crystal	symmetry	method	result	lab value
InN	-	DFT-PBEsol	volume per atom 15 Å³/atom	volume = 15.39 Å³/atom (diffraction)
NbCr3	Immm, no. 71	MACE-MPA-0 (machine-learned potential)	bulk modulus B 234 GPa	-